DFT results

LiBiTe₂ (R-3m, No. 166)
functional: LDA
bulk modulus: 38 GPa

VRuSi (I4mm), on the lattice of MoRuSi
functional: r2SCAN
mean distance to the nearest neighbour: 2.539 Å
mean distance from the V site to its 14 nearest neighbours: 2.801 Å

Lu₃ScS₈ (P1, No. 1)
functional: PBEsol
volume: 20.4 Å³/atom

CaCuAl (I4/mmm)
functional: PET-OMat-S (machine-learned potential)
volume: 21.7 Å³/atom

TiHfSb (I4/mmm, No. 139)
functional: PBEsol
density of states within about 0.2 eV of the Fermi level: 0.980 states/eV per atom
shear modulus (Hill average): 30.05 GPa
Young's modulus (Hill average): 82.83 GPa
elastic constant C11: 138.5 GPa
elastic constant C12: 100.9 GPa
elastic constant C13: 83.72 GPa

Tl₂ZrBr₆ (R-3, No. 148)
functional: rVV10
hole mass (harmonic mean over directions): 1.303 m_e

BaIrF₆ (R-3m, No. 166), -1.5% (11-20) biaxial strain
functional: AM05+SOC
computed band gap: 0.36 eV

CaPdIn₅ (P4/mmm, No. 123)
functional: r2SCAN+SOC
volume: 23.7 Å³/atom

anti-CdI2-type Ti₂O
functional: HISS
density of states within about 0.2 eV of the Fermi level: 0.227 states/eV per atom
mean Fermi velocity: 5.570 10⁵ m/s

NOF (P2₁2₁2₁, No. 19)
functional: GW (G0W0 from LDA)
computed smallest direct gap: 5.879 eV

Rb₂InBiI₆ (R3, No. 146), P = 2 GPa
functional: PBEsol
computed smallest direct gap: 0.794 eV

WTi₂Ru₅ (Fmm2, No. 42), in the WMo₂Ru₅ lattice
functional: HSE06
density of states within about 0.2 eV of the Fermi level: 0.766 states/eV per atom

Ba₂LaNbO₆ (C2/m, No. 12)
functional: LC-ωPBE
volume: 16.0 Å³/atom
measured: volume = 16.10 Å³/atom (diffraction)

SnGe4C (I-4m2), at 3 GPa
functional: SOGGA
volume: 19.5 Å³/atom

Li₂TlAlSe₄ (I-4, No. 82), -3% (001) biaxial strain
functional: PBEsol
computed smallest direct gap: 1.399 eV

Cu₂Al₂Se₃S (Pm, No. 6)
functional: optPBE-vdW
hole mass (harmonic mean over directions): 0.982 m_e
energy of mixing from CuAlSe2 and CuAlS2 in the P42/m structure: 0.853 meV/atom